DFT results

HfMoV$_{2}$O$_{8}$ (hafnium molybdenum vanadium oxide) (space group C222), SL with (m, n) = (1, 1)
functional: PET-OMat-S (machine-learned potential)
mean atomic volume: 12.7 Å³ per atom

PdCo2Pt (space group C2/m)
functional: PBEsol
mean atomic volume: 12.9 Å³ per atom

HfZrC2 (space group P-6m2)
functional: PET-MAD-S 1.6 (machine-learned potential)
mean atomic volume: 12.8 Å³ per atom

intermetallic TaRuRhCo (space group Pmmm)
functional: SevenNet-0 (machine-learned potential)
mean atomic volume: 14.0 Å³ per atom

HfGeSi$_{4}$C$_{6}$ (space group P3m1), SL with (m, n) = (2, 2)
functional: PET-OMat-S (machine-learned potential)
mean atomic volume: 11.7 Å³ per atom

SrMgF4 (space group P4/mmm)
functional: PBEsol
mean atomic volume: 12.9 Å³ per atom
observed: SrMgF4 (P21): volume = 13.31 Å³/atom (298 K, diffraction)

CaMgCd$_{2}$Cl$_{8}$ (calcium magnesium cadmium chloride) (space group P2$_{1}$/m), SL with (m, n) = (2, 2)
functional: SevenNet-0+D3(BJ) (machine-learned potential)
mean atomic volume: 24.9 Å³ per atom

ZnTiCSe (space group Pmm2)
functional: LDA
mean atomic volume: 16.7 Å³ per atom